First-principles data

formula  symmetry  case  functional  remark  result  observed
ZnGa2Se4  P-42m  -  DFT (r2SCAN)  -  volume 24.0 Å³/atom  -
CdZn3SeS3  No. 38  -  DD-r2SCANH  -  calculated band gap 2.69 eV  -
CsYS2O8  P-3m1  -  hybrid DFT (HSE06)  -  calculated smallest direct gap 7.250 eV  -
CaYPt2  No. 123  ε_[001] = +1.5%, uniaxial  PET-OMat-S (machine-learned potential)  -  energy relative to the unstrained cell 1.073 meV/atom; uniaxial stress, positive in tension 1.080 GPa  -
Sn3InO  Pm-3m  -2% biaxial strain in the (001) plane  DFT-PBEsol  doubtful  energy relative to the unstrained cell 7.337 meV/atom  -
Ta4Rh3Au5  No. 8  -  hybrid DFT (HSE06)  -  calculated band gap 0.00 eV  -
ZnGaAsO  Pca21  -  DFT-PBEsol  -  lowest optical phonon at the zone centre (negative if imaginary) 65.31 cm⁻¹  -
ZnCd4SeTe4  No. 44  -  PET-OMat-S (machine-learned potential)  -  volume 33.6 Å³/atom  -
NiAs-type NbS  -  ε_[1-100] = -2%, uniaxial  DFT-PBEsol  -  volume 15.0 Å³/atom  unstrained NbS (P63/mmc): volume 15.42 Å³/atom (diffraction)
zinc-blende MgSe  F-43m  +2.4% biaxial strain in the (111) plane, other dimensions held  DD-r2SCANH  -  calculated band gap 4.26 eV  unstrained MgSe (zincblende, F-43m): band gap 4.0 eV
TiNiSi2  Pmn21  -  DFT (r2SCAN)  -  energy of formation -0.55 eV/atom  -
Ca2PdO4  No. 65  -  DFT (LDA)  without LO-TO splitting  top optical phonon 550 cm-1  -
LaLiOSe  No. 129  -  r2SCAN+D3(BJ)  -  energy of formation -2.73 eV/atom  -
RbCsS  F-43m  -  hybrid DFT (HSE06)  -  calculated band gap 2.91 eV  -
In3Ga3AlP7  No. 160  -  DFT-PBEsol  -  volume 22.4 Å³/atom  -
BaCuZnAl  No. 160  -  DFT (r2SCAN)  -  density of states within about 0.2 eV of the Fermi level 0.566 states/eV per atom; mean Fermi velocity 4.749 10⁵ m/s; Drude plasma energy (mean over directions) 4.537 eV; Drude plasma energy (in the basal plane) 5.089 eV; Drude plasma energy (along c) 3.157 eV; resistivity times mean free path, ρλ (mean over directions) 16.65 10⁻¹⁶ Ω m²  -
In5P4As  No. 119  -  PET-OMAD-S+D3(BJ) (machine-learned potential)  without LO-TO splitting  top optical phonon 334 cm-1  -
Ag2PbCl4  No. 12  -  DFT-PBEsol  -  volume 26.6 Å³/atom  -
ZrTiGe  No. 189  -  PET-OMat-S (machine-learned potential)  -  volume 18.2 Å³/atom  -
HfZrN2  No. 141  -  r2SCAN+rVV10  -  volume 11.7 Å³/atom  -
IrNi2MgB  P4/mmm  -  DFT-PBEsol  -  calculated band gap 0.00 eV  -
MgYNiCu  No. 216  -  HLE17  -  density of states within about 0.2 eV of the Fermi level 0.675 states/eV per atom; mean Fermi velocity 4.822 10⁵ m/s  -
CuAu-ordered CuInS2  -  +2% (100) biaxial strain  hybrid DFT (HSE06)  -  calculated smallest direct gap 1.080 eV; energy relative to the unstrained cell 6.687 meV/atom; mean in-plane stress, positive in tension 2.448 GPa  unstrained CuInS2 (chalcopyrite, I-42d): band gap 1.53 eV (single crystal, 300 K, spectroscopic ellipsometry)
LiCd2InTe4  No. 121  -  PET-MAD-S 1.6+D3(BJ) (machine-learned potential)  -  volume 33.3 Å³/atom  -